strontium hexafluorogermanate (SrGeF6) [R-3]
functional: r2SCAN meta-GGA
formation energy per atom: -3.33 eV atom⁻¹

Zr4Au2C3 [P-3m1]
functional: r2SCAN meta-GGA
formation energy per atom: -0.82 eV atom⁻¹

bismuth trioxide (Bi2O3) [P-4]
functional: r²SCAN+D4
formation energy per atom: -1.25 eV atom⁻¹
observed: Bi2O3 (P21/c): formation enthalpy -573.9 kJ/mol, or -1.19 eV/atom

GeNb2Te4 [P21/c]
functional: r²SCAN+rVV10
formation energy per atom: -0.55 eV atom⁻¹

RhGe [P21/c]
functional: r2SCAN meta-GGA
formation energy per atom: -0.49 eV atom⁻¹
observed: RhGe (Pnma): formation enthalpy -113.8 kJ/mol, or -0.5897 eV/atom (direct synthesis calorimetry)

HfAl2 [I41/amd]
functional: r2SCAN meta-GGA
formation energy per atom: -0.48 eV atom⁻¹

CrB6O12 [R-3]
functional: r²SCAN+rVV10
formation energy per atom: -2.23 eV atom⁻¹

lanthanum silver oxysulfide (LaAgOS) [P4/nmm]
functional: r²SCAN+rVV10
formation energy per atom: -2.25 eV atom⁻¹

CsPt2Si2 [Fmmm]
functional: r2SCAN meta-GGA
formation energy per atom: -0.56 eV atom⁻¹

trichromium dicarbide (Cr3C2) [Fddd]
functional: r2SCAN meta-GGA
formation energy per atom: 0.06 eV atom⁻¹
observed: Cr3C2 (orthorhombic, Pnma): formation enthalpy -87.8 kJ/mol (298 K)

VRe5N3 [P63mc]
functional: r2SCAN meta-GGA
formation energy per atom: -0.38 eV atom⁻¹

Rb2Li2SeS [P4mm]
functional: r²SCAN+rVV10
formation energy per atom: -1.40 eV atom⁻¹

CsK3MgBr6 [R-3c]
functional: r²SCAN+rVV10
formation energy per atom: -1.91 eV atom⁻¹

rhombohedral LaOF [R-3m]
functional: HSE06 hybrid DFT
formation energy per atom: -4.01 eV atom⁻¹
observed: formation enthalpy -1211 kJ/mol, or -4.184 eV/atom (powder, 298 K, oxide melt drop solution calorimetry)

Ba20Ca20Mg18Al3P39 [Cm]
functional: LAK
formation energy per atom: -1.17 eV atom⁻¹

NiAu2F12 [R-3]
functional: r²SCAN+rVV10
formation energy per atom: -1.30 eV atom⁻¹